DFT results

Calculations on a (11-20) slab of ordered GeTe0.5Se0.5 (R3m) (thickness t = 4.0 Å) with PBEsol yield a surface formation energy of 0.3 J m⁻².

In the lab, RbLaS2 (R-3m) shows a volume of 30.54 Å³/atom (293 K, diffraction). Calculations on the rubidium lanthanum sulfide RbLaS2 (R-3m) with optB88-vdW yield a mean atomic volume of 31 Å3/atom.

Calculations on the lithium manganese fluoride Li2MnF6 (P4_2/mnm) with PBE+U yield a largest single-site spin moment (m_max) of 2.925 μB.

Calculations on a neutral H vacancy (site 2 of 2) in NaH2As3O9 (P-1) (periodic cell with 30 atoms) with PBEsol yield a total spin moment ms of the cell of 0.999 μB and a largest single-site spin moment (m_max) of 0.407 μB.

Calculations on As substituting for Ge in Si4GeC3 (P-43m) (1 in 4) with PBEsol (remark: doubtful: it includes the strain energy of another functional's geometry) yield a substitution energy E_sub of -1.4 eV.

Calculations on a neutral Ge vacancy (site 3 of 3) in ordered Ge1.5Si1.5N4 (Pm) (relative to the pure elements, supercell of 28 atoms) with PBE yield an energy of formation of 8.8 eV.

With SevenNet-l3i5 (machine-learned potential), we obtain for a Sb-on-Mo substitution in tantalum molybdenum sulfide TaMoS4 (P-6m2) (1 of 4 replaced) (remark: doubtful: it includes the strain energy of another functional's geometry) a substitution energy E_sub of 4.0 eV.

Calculations on a (010) slab of ordered Hf0.5Zr0.5O2 (Pc) (thickness t = 5.2 Å) with PBE yield a valence band maximum below the vacuum level of 7.3 eV.

Calculations on the (110) surface of PdNiGeSi (Pmm2) (7.1 Å film) with r²SCAN (remark: doubtful: it includes the strain energy of another functional's geometry) yield a surface formation energy of 0.8 J m⁻².

With PBEsol, we obtain for AlTiZr2Hf2N6 (C2) a volumetric mass density of 8.965 g/cc, a mean NN distance of 2.132 Å, a lattice constant a of 5.423 Å, a unit-cell parameter b of 9.373 Å, a unit-cell parameter c of 5.417 Å and a conventional unit cell angle β of 110.0 degrees.

Calculations on Mg2Cd2SeS3 (Cm) with PBEsol yield a mean atomic volume of 24 Å3/atom.

With LAK, we obtain for the (111) surface of C (Fd-3m) (16.5 Å film, hydrogen-capped) a valence band maximum below the vacuum level of 3.5 eV.